rock-salt cesium chloride (Fm-3m)
functional: DFT-LDA
computed smallest direct gap: 4.861 eV
expt.: CsCl (CsCl type, Pm-3m): band gap = 8.3 eV (mostly low-temperature values)

RbAgSe (I4/mmm)
functional: HSE
computed smallest direct gap: 2.694 eV

Os2P2NCl (Pc), uniaxial strain ∥ [010]: -2.25%
functional: HSE06@PBE
computed smallest direct gap: 1.121 eV

B3N2P (Imm2), strained +3% in shear between [001] and [100]
functional: GGA-PBE
computed smallest direct gap: 0.743 eV

TiSnS4 (P-3m1), +2.4% biaxial strain in (0001), no Poisson relaxation
functional: GW (G0W0@PBE)
computed smallest direct gap: 1.483 eV

ordered In0.75Ga0.25As (R3m), under biaxial strain of -0.8% in the (0001) plane
functional: HSE
computed smallest direct gap: 0.367 eV
expt.: unstrained In0.75Ga0.25As (alloy, F-43m): band gap = 0.57 eV (12 K, band-to-band photoluminescence peak)

AgBiO2 (P4mm), pressurized to 1.5 GPa
functional: HSE
computed smallest direct gap: 1.492 eV

TaVO5 (I4mm), pressurized to 20 GPa
functional: GGA-PBEsol
computed smallest direct gap: 0.567 eV

GeSi2O6 (C222), under biaxial strain of -1.2% in the (001) plane
functional: GGA-PBEsol
computed smallest direct gap: 4.631 eV

Cd6SeS2Te3 (P31m)
functional: DFT-LDA
remark: doubtful: the gap is so narrow that the bands may be crossed or inverted
computed smallest direct gap: 0.076 eV

β-potassium bismuth sulfide
functional: DFT-LDA
computed smallest direct gap: 1.594 eV
expt.: KBiS2 (alloy, Fm-3m): band gap = 1.23 eV (diffuse reflectance)

Pb2HfTiO6 (P4mm)
functional: GW (G0W0@PBE)
computed smallest direct gap: 3.567 eV

ordered Hf0.25Zr0.75O2 (Amm2), uniaxially strained by +1.5% along [100], zero transverse strain
functional: r²SCAN
computed smallest direct gap: 4.665 eV

BaSrHfTiO6 (Pmmm), +2% biaxial strain in the (100) plane
functional: HSE03
computed smallest direct gap: 3.717 eV

Al3PAsSb (P3m1), -1% uniaxial strain along [11-20]
functional: PBE0
computed smallest direct gap: 1.884 eV

Pb3ZrHf2O9 (P4/mmm), pressurized to 10 GPa
functional: DFT-LDA
computed smallest direct gap: 2.372 eV

CdHgCu4Si2Se8 (Pm)
functional: HSE
computed smallest direct gap: 1.287 eV

Mg5ZnO6 (C2/m), under biaxial strain of -2.4% in the (001) plane
functional: GGA-PBEsol
computed smallest direct gap: 3.849 eV

WMo3S3Te5 (Pm)
functional: HSE06@PBE
computed smallest direct gap: 1.484 eV

Cd2Sc2InGaO8 (C2/m), -3% biaxial strain in the (010) plane, other dimensions held
functional: SCAN
computed smallest direct gap: 2.476 eV

GaAlO3 (R3)
functional: GGA-PBE
computed smallest direct gap: 4.018 eV
expt.: GaAlO3 (alloy, R-3c): band gap = 6.45 eV (film, XPS energy-loss onset)

wurtzite aluminum nitride, under biaxial strain of +1.6% in the (10-10) plane
functional: GW (G0W0@PBE)
computed smallest direct gap: 5.926 eV
expt.: unstrained AlN (2H, P63mc): band gap = 6.2 eV (300 K)

AgAlSSe (Cc)
functional: PBEsol0
computed smallest direct gap: 3.228 eV

SnFCl (P4/nmm)
functional: AM05
computed smallest direct gap: 2.786 eV

InAlAsP (R3m)
functional: DFT-LDA
computed smallest direct gap: 0.759 eV

InGa3Al2P6 (P-4m2), -3% biaxial strain in (110), no Poisson relaxation
functional: PBE0@PBE
computed smallest direct gap: 2.535 eV

ordered Sn0.25Si0.75C (P3m1)
functional: GW (G0W0@PBE)
computed smallest direct gap: 3.403 eV

ZrSiC2 (P6_3mc), uniaxial strain ∥ [0001]: -1.5%
functional: HSE06@PBE
computed smallest direct gap: 1.690 eV

wurtzite indium phosphide (P6_3mc)
functional: WC
computed smallest direct gap: 0.370 eV
expt.: InP (P63mc): band gap = 1.42 eV (nanostructure, 300 K, photoluminescence)

anti-PbCl2-type cesium selenide, Pnma starting geometry
functional: HSE06@PBE
computed smallest direct gap: 2.764 eV

Sr2ScTaO6 (P4/mmm), on the lattice of Sr2FeTaO6
functional: HSE
computed smallest direct gap: 2.723 eV

ordered Ti0.75Zr0.25O2 (P-4m2), with the lattice vectors of Hf3ZrO8
functional: PBE0
computed smallest direct gap: 4.413 eV